Calculated properties

## lacunar spinel AlMo4S8 (F-43m, no. 216)
r2SCAN results
depth of absorption at 30.4 nm by TDDFT: 25.8 nm
depth of absorption at 58.4 nm by TDDFT: 8.7 nm
reflectance at 30.4 nm by TDDFT: 0.23 %
reflectance at 58.4 nm by TDDFT: 27.4 %
depth of absorption at 30.4 nm over that at 58.4 nm: 3.0

## Ba2MgSi2O7 (P-421m)
DD-RSH-CAM with spin-orbit coupling results
computed band gap: 8.5 eV
expt.: Ba2MgSi2O7 (phase not stated): band gap 7.44 eV (approximate, host of Eu-doped phosphor, photoluminescence excitation)

## rhombohedral Ho3 S2 (R-3m, no. 166)
r2SCAN results
volume: 23 Å³/atom

## Ba2SrUO6 (P21/c)
AMSET without the carriers' screening of phonons (r2SCAN's bands fitted to HSE06's, with spin-orbit coupling) results
Seebeck coefficient with 10¹⁹ electrons per cm³ at 900 K by AMSET: -615 μV/K
share of polar phonons in the pure crystal's scattering of electrons at 900 K: 62 %

## orthorhombic Ba5 O2 Sb2 (Ima2, no. 46)
HSE06 results
computed least direct gap: 1.68 eV

## orthorhombic Bi1 In1 O3 (Pcca, no. 54)
HSE06 results
net magnetic moment: 0.0 μB/atom

## orthorhombic Co3 Cu1 Y4 (Pmm2, no. 25)
PBEsol results
density: 6.27 g/cm³
energy above competing phases: 29 meV/atom
states at Fermi level: 1.03 per eV per atom

## rhombohedral Na1 Nb1 O3 (R3c, no. 161)
HSE06 results
computed band gap: 4.3 eV
expt.: Na1 Nb1 O3 (Pbcm): band gap 3.78 eV (295 K, spectroscopic ellipsometry)

## (103) tetragonal Cd1 Mg1 Te4 Zn2 surface (I-42m, no. 121)
r2SCAN results
surface energy: 0.4 J/m2

## orthorhombic O4 Sb1 Ta1 (Pnna, no. 52)
r2SCAN results
bulk modulus: 101 GPa

## La2MnPd9 (P4/mmm)
r2SCAN results
shear modulus: 41 GPa
Young's modulus: 110 GPa

## monoclinic Na2 Se3 U1 (C2/m, no. 12)
r2SCAN+U results
remark: the magnetic order is undecided
largest atomic moment: 2.01 μB
magnetisation: 0.15 T
lead of parallel spins over the best other order: 0.0 meV per magnetic atom